Computed values

Compound	Space group	System	Method	Atomic volume [A^3/atom]	expt.
Ge₃Sb₄	Fd3̄m, No. 227	-	optB88-vdW	31	-
NbMoSi4	Cmmm	-	PBE	14	-
Rh2Pt	R32	-	vdW-DF	15	-
Al₂MnNi	P4/mmm, No. 123	(100) biaxial strain, ε = -1.5%	MACE-MPA-0 (machine-learned potential)	12	-
low-temperature Li₃AsO₄	-	+1.2% [001] uniaxial strain	PET-OMAD-S (machine-learned potential)	11	-
Al4AsSb3	R3m	+2% biaxial strain in the (0001) plane	PET-OMat-S+D3(BJ) (machine-learned potential)	28	-
TaHf₂S₄Se₂	P3̄m1, No. 164	-	PBE+D3(BJ)	21	-
Si2N2O	Cmc21	+2% uniaxial strain along [100]	LDA	12	unstrained Si2N2O (Cmc21): volume = 11.82 Å³/atom (diffraction)